{"formula": "CrB-type ScSi", "xc": "r2SCAN", "shear modulus [GPa]": 76, "modulus of elasticity in tension [GPa]": 185}
{"formula": "B8Ba4Br3Ga2NaO18", "sg": "P42nm, #102", "case": "(110) facet", "xc": "r2SCAN", "surface formation energy [J/m^2]": 0.78}
{"formula": "AgGaMgTe3", "sg": "P-4, #81", "xc": "HSE06+D3", "formation energy from the elements [eV per atom]": -0.51}
{"formula": "Al2GaP3", "sg": "P3m1, #156", "xc": "r2SCAN", "formation energy from the elements [eV per atom]": -0.67}
{"formula": "Cd2GeO4", "sg": "Pnma, #62", "case": "(310) facet", "xc": "r2SCAN", "surface formation energy [J/m^2]": 0.72}
{"formula": "CuSb3Zr2", "sg": "P-4m2, #115", "xc": "PBEsol", "remark": "with most of the surface rearranged", "weighted surface energy γ̄ (Wulff shape) [J/m^2]": 1.04, "fractional area of the dominant set of symmetry-equivalent faces on the Wulff polyhedron [%]": 43, "flatness of the crystal's equilibrium form": 1.276, "elongation of the equilibrium crystal shape": 1, "sphericity of the Wulff shape": 0.91, "formation energy of a 5 nm nanoparticle [eV per atom]": -0.334}
{"formula": "Cl4CsSb", "sg": "P2/c, #13", "xc": "vdW-DF3-opt2", "magnetization M [μ_B/atom]": 0.00}
{"formula": "C2F6O6Se2Zn", "sg": "R-3, #148", "xc": "HSE06+D3", "magnetization M [μ_B/atom]": 0.00}
{"formula": "Cs3Ca2Br7", "sg": "I4/mmm", "xc": "DD-r²SCANH with spin-orbit coupling", "computed E_gap [eV]": 7.23}
{"formula": "palmierite-type Ba3O8V2", "xc": "r²SCAN+rVV10", "formation energy from the elements [eV per atom]": -3.20}
{"formula": "Sr5Ta4O15", "sg": "P-3m1", "xc": "r2SCAN", "V/N [A^3/atom]": 13.3}
{"formula": "Cu2O4Se", "sg": "P21/c, #14", "xc": "r2SCAN", "incompressibility [GPa]": 60, "experimental value": "Cu2O4Se (cubic, P213): bulk modulus 74.8 GPa (quoted from earlier high-pressure experiment)"}